Calculations on α-quartz GeO$_{2}$ with DFT-LDA yield a lattice constant a of 4.889 Å, a unit-cell parameter c of 5.626 Å, a D$_{calc}$ of 4.476 g/cm^3 and a mean NN distance of 1.741 Å. In experiments on it, a = 4.987, c = 5.652 Å (alpha-quartz type, 300 K, diffraction) and the density is 4.25 g/cm³ (hexagonal, 298 K).

Calculations on CdHgTe2 [P3m1] (at 4 GPa) with DFT-LDA yield a lattice constant a of 4.435 Å, a unit-cell parameter c of 7.291 Å, a D$_{calc}$ of 7.595 g/cm^3, a mean NN distance of 2.720 Å, a min. Hg–1NN distance of 2.727 Å and a longest center-to-vertex distance in the Hg coordination polyhedron of 2.730 Å.

With r2SCAN meta-GGA, we obtain for Ge$_{2}$BiSbTe$_{5}$ [Cm] a lattice constant a of 13.66 Å, a b lattice parameter of 6.118 Å, a unit-cell parameter c of 9.654 Å, a D$_{calc}$ of 6.274 g/cm^3, a mean NN distance of 2.815 Å and a ∠(a, c) of the conventional cell of 133.1 deg.

With DFT (PBE), we obtain for Hf2ZrNbO8 [Pmm2] a lattice constant a of 3.595 Å, a b lattice parameter of 3.595 Å, a unit-cell parameter c of 10.41 Å, a D$_{calc}$ of 8.255 g/cm^3, a mean NN distance of 2.063 Å and a min. Nb–1NN distance of 2.045 Å.

With PBE+U, we obtain for double perovskite GdBa$_{2}$SbO$_{6}$ a lattice constant a of 8.570 Å. Measurements on it find a = 8.488 Å.

With DFT (PBE), we obtain for ZrHfO$_{4}$ [P$\bar{4}$m2] (+0.8% biaxial strain in the (001) plane) a lattice constant a of 3.634 Å, a unit-cell parameter c of 5.238 Å, a D$_{calc}$ of 8.009 g/cm^3, a mean NN distance of 2.079 Å, a min. Hf–1NN distance of 2.074 Å and a longest center-to-vertex distance in the Hf coordination polyhedron of 2.074 Å.

Calculations on cubic Laves phase Ir$_{2}$Sr with DFT (PBE) yield a lattice constant a of 7.751 Å, a D$_{calc}$ of 13.46 g/cm^3, a mean NN distance of 2.898 Å, a min. Sr–1NN distance of 3.214 Å and a longest center-to-vertex distance in the Sr coordination polyhedron of 3.356 Å. In experiments on it, a = 7.7 Å (C15).

Calculations on Mo$_{4}$SeTe$_{7}$ [P3m1] with rev-vdW-DF2 yield a lattice constant a of 3.505 Å, a unit-cell parameter c of 27.86 Å, a D$_{calc}$ of 7.596 g/cm^3, a mean NN distance of 2.702 Å, a min. Te–1NN distance of 2.725 Å and a longest center-to-vertex distance in the Te coordination polyhedron of 2.735 Å.

With DFT (PBEsol), we obtain for NbTaB$_{2}$ [Amm2] a lattice constant a of 3.147 Å, a b lattice parameter of 3.270 Å, a unit-cell parameter c of 8.664 Å, a D$_{calc}$ of 11.01 g/cm^3, a mean NN distance of 2.134 Å and a min. Nb–1NN distance of 2.389 Å.

With DFT (PBE), we obtain for BiInCu$_{6}$ [Pmm2] a lattice constant a of 4.263 Å, a b lattice parameter of 5.677 Å, a unit-cell parameter c of 5.141 Å, a D$_{calc}$ of 9.411 g/cm^3, a mean NN distance of 2.615 Å and a min. In–1NN distance of 2.780 Å.

With DFT (PBEsol), we obtain for W6Mo [Fmmm] a lattice constant a of 3.150 Å, a b lattice parameter of 4.460 Å, a unit-cell parameter c of 31.23 Å, a D$_{calc}$ of 18.15 g/cm^3, a mean NN distance of 2.727 Å and a min. W–1NN distance of 2.723 Å.

With DFT (PBEsol), we obtain for Cu$_{7}$InO$_{4}$ [P2/m] (at 2 GPa) a lattice constant a of 4.221 Å, a b lattice parameter of 5.677 Å, a unit-cell parameter c of 6.884 Å, a D$_{calc}$ of 6.405 g/cm^3, a mean NN distance of 1.881 Å and a min. O–1NN distance of 1.824 Å.

Calculations on Mn$_{2}$VCaO$_{7}$ [Pmmn] with PBE+U yield a lattice constant a of 5.403 Å, a b lattice parameter of 10.53 Å and a unit-cell parameter c of 5.162 Å.

With DFT-LDA, we obtain for Zn4WO7 [F-43m] (+1% biaxial strain in the (111) plane) a lattice constant a of 8.428 Å, a D$_{calc}$ of 6.185 g/cm^3, a mean NN distance of 1.897 Å, a min. O–1NN distance of 1.863 Å, a longest center-to-vertex distance in the O coordination polyhedron of 1.933 Å and a perpendicular strain ε$_{⊥}$ along the (111) normal of -1.049 %.

Calculations on GeSi$_{3}$O$_{8}$ [C2/m] (-2.4% biaxial strain in the (001) plane) with DFT (PBEsol) yield a lattice constant a of 8.289 Å, a b lattice parameter of 5.336 Å, a unit-cell parameter c of 4.360 Å, a D$_{calc}$ of 4.906 g/cm^3, a mean NN distance of 1.755 Å and a min. O–1NN distance of 1.741 Å.

Calculations on Ag$_{3}$As [P6$_{3}$cm] with DFT (PBEsol) yield a lattice constant a of 7.757 Å, a unit-cell parameter c of 8.161 Å, a D$_{calc}$ of 9.336 g/cm^3, a mean NN distance of 2.677 Å, a min. As–1NN distance of 2.639 Å and a longest center-to-vertex distance in the As coordination polyhedron of 3.329 Å.

With DFT (PBE), we obtain for Zr$_{2}$Hf$_{5}$N$_{7}$ [C2/m] (at 3 GPa) a lattice constant a of 13.98 Å, a b lattice parameter of 3.200 Å, a unit-cell parameter c of 7.873 Å, a D$_{calc}$ of 11.92 g/cm^3, a mean NN distance of 2.248 Å and a min. Hf–1NN distance of 2.226 Å.

Calculations on In$_{4}$P$_{3}$As [R3m] (-2% biaxial strain in the (0001) plane) with DFT (PBEsol) yield a lattice constant a of 4.110 Å, a unit-cell parameter c of 41.61 Å, a D$_{calc}$ of 5.132 g/cm^3, a mean NN distance of 2.536 Å, a min. As–1NN distance of 2.575 Å and a longest center-to-vertex distance in the As coordination polyhedron of 2.622 Å.

With DFT (PBEsol), we obtain for AlScN$_{2}$ [C2/m] (-0.8% biaxial strain in the (010) plane) a lattice constant a of 9.945 Å, a b lattice parameter of 3.033 Å, a unit-cell parameter c of 5.217 Å, a D$_{calc}$ of 4.278 g/cm^3, a mean NN distance of 2.087 Å and a min. N–1NN distance of 2.052 Å.

With DFT (PBE), we obtain for Sn$_{3}$Ge [P$\bar{4}$m2] a lattice constant a of 4.551 Å, a unit-cell parameter c of 6.448 Å, a D$_{calc}$ of 5.332 g/cm^3, a mean NN distance of 2.760 Å, a min. Sn–1NN distance of 2.730 Å and a longest center-to-vertex distance in the Sn coordination polyhedron of 2.849 Å.

With DFT (PBEsol), we obtain for a freestanding sheet of TiHfS$_{2}$Se$_{2}$ a lattice constant a of 3.536 Å, a b lattice parameter of 6.122 Å, a mean NN distance of 2.481 Å and a thickness between the outermost atoms of 3.035 Å.

Calculations on HgZnSSe [P3m1] (+1% biaxial strain in the (11-20) plane) with DFT (PBEsol) yield a lattice constant a of 4.043 Å, a unit-cell parameter c of 6.853 Å, a D$_{calc}$ of 6.520 g/cm^3, a mean NN distance of 2.446 Å, a min. S–1NN distance of 2.410 Å and a longest center-to-vertex distance in the S coordination polyhedron of 2.515 Å.

Calculations on Pt$_{2}$Ge [P6$_{3}$/mmc] (at 6 GPa) with DFT (PBEsol) yield a lattice constant a of 4.199 Å, a unit-cell parameter c of 5.804 Å, a D$_{calc}$ of 17.34 g/cm^3, a mean NN distance of 2.558 Å, a min. Ge–1NN distance of 2.425 Å and a longest center-to-vertex distance in the Ge coordination polyhedron of 2.425 Å.

Calculations on TaYBa$_{2}$O$_{6}$ [P4/mmm] (-1% uniaxial strain along [110]) with DFT (PBEsol) yield a lattice constant a of 5.936 Å, a unit-cell parameter c of 4.221 Å, a D$_{calc}$ of 7.153 g/cm^3, a mean NN distance of 2.205 Å, a min. Y–1NN distance of 2.110 Å and a longest center-to-vertex distance in the Y coordination polyhedron of 2.256 Å.